CrSiTe3 (space group R-3) by r2SCAN+D3(BJ) -> magnetic moment per atom 0.60 μ_B/atom; vs observed: saturation moment per atom 0.6 μB (layered van der Waals honeycomb, single crystal, 2 K, isothermal magnetization)
Fe2Co3Pt (space group P4mm) by HSE06 (remark: doubtful: the cell isn't fully relaxed) -> magnetic moment per atom 2.14 μ_B/atom
Fe3InAl2 (space group P4/mmm) by LDA (remark: doubtful: it relaxed to a cell whose proportions differ from the given one's by over 8%) -> magnetic moment per atom 0.34 μ_B/atom
Heusler TiCo2Ge, using the TiCo2Si cell parameters by MS1 -> magnetic moment per atom 0.50 μ_B/atom; vs observed: unstrained TiCo2Ge (L2_1 Heusler, Fm-3m): saturation moment per atom 0.485 μB (5 K, SQUID magnetometry)
MnAl (space group P4/mmm), at a pressure of 15 GPa by HSE06 -> magnetic moment per atom 1.67 μ_B/atom
MoRu2Co (space group P4/mmm), on the lattice of TaRu2Co by TM -> magnetic moment per atom 0.06 μ_B/atom
NiPt5Fe2 (space group I4/mmm), ε_biax = -3.6% in the (001) plane by r2SCAN -> magnetic moment per atom 1.19 μ_B/atom
Ca2ZrFeO6 (space group Fm-3m) by r2SCAN+SOC (remark: doubtful: the run may have ended in a false, metastable or unconverged electronic or spin state) -> magnetic moment per atom 0.20 μ_B/atom
VZr2Se2S4 (space group C2/m) by rVV10 -> magnetic moment per atom 0.11 μ_B/atom
MoFe2ScN (space group P4/mmm) by WC -> magnetic moment per atom 0.00 μ_B/atom
FeO2 (space group P42nm), +0.8% strain applied along the [100] axis by mTASK -> magnetic moment per atom 0.00 μ_B/atom
HfNi3Zn4 (space group I4/mmm), using the HfTi3Zn4 cell parameters by HSE06 -> magnetic moment per atom 0.48 μ_B/atom
Nd3BaN (space group Pm-3m) by PBEsol+U -> magnetic moment per atom 1.95 μ_B/atom
V2SiO5 (space group I41/amd), -4.5% strain applied along the [001] axis by r2SCAN -> magnetic moment per atom 0.50 μ_B/atom
MnFe2Ni (space group I4/mmm), +2% (001) biaxial strain, out-of-plane dimension fixed by PBEsol (remark: doubtful) -> magnetic moment per atom 0.50 μ_B/atom
hexagonal MnCoGe, ε_biax = +2.4% in the (10-10) plane by TM -> magnetic moment per atom 1.33 μ_B/atom; vs observed: MnCoGe (hexagonal Ni2In-type, P63/mmc): saturation moment per atom 0.9267 μB (literature measurement)
Sr2CrNbO6 (space group C2/m), +3% uniaxial strain along [010] by r2SCAN (remark: not the ground state) -> magnetic moment per atom 0.30 μ_B/atom
Mn3FeAl6 (space group Amm2) by AM05 -> magnetic moment per atom 0.44 μ_B/atom
ScMnRh2 (space group P4/mmm) by PBEsol -> magnetic moment per atom 1.07 μ_B/atom
Ru3Al (space group Fm-3m) by TM -> magnetic moment per atom 0.35 μ_B/atom
CaMgVI6 (space group P312), ε_biax = +2% in the (0001) plane by r2SCAN+D3(BJ)+SOC -> magnetic moment per atom 0.33 μ_B/atom
CmPd2 (space group Fd-3m) by r2SCAN (remark: not the ground state) -> magnetic moment per atom 2.38 μ_B/atom
CuMnAs (space group P4/nmm) by r2SCAN (remark: not the ground state; doubtful: it relaxed to a cell whose proportions differ from the given one's by over 8%) -> magnetic moment per atom 1.48 μ_B/atom
HfVI6 (space group P-31m) by HSE06+D3(BJ) (remark: not the ground state) -> magnetic moment per atom 0.38 μ_B/atom
IrCoCuAl (space group F-43m) by PBEsol -> magnetic moment per atom 0.25 μ_B/atom
EuC2 (space group I4/mmm) by LDA+U -> magnetic moment per atom 2.27 μ_B/atom; vs observed: EuC2 (C2/c): saturation moment per atom 2.233 μB (ceramic, 2.5 K, vibrating sample magnetometry up to 14 T)
Pb2Fe2OS2F2 (space group I4/mmm), -3% biaxial strain in the (001) plane by BEEF-vdW -> magnetic moment per atom 0.86 μ_B/atom
La2FeCoO6 (space group R-3) by HSE06 -> magnetic moment per atom 0.50 μ_B/atom
NiSiO3 (space group R-3) by HSE06 -> magnetic moment per atom 0.40 μ_B/atom
MnC2N2S2 (space group P-1) by rVV10+SOC -> magnetic moment per atom 0.00 μ_B/atom
BaSr2NiSi2O8 (space group P-3m1) by r2SCAN -> magnetic moment per atom 0.14 μ_B/atom
Sc2MnAuC (space group P4/mmm), at a pressure of 4 GPa by HSE03 (remark: not the ground state) -> magnetic moment per atom 0.66 μ_B/atom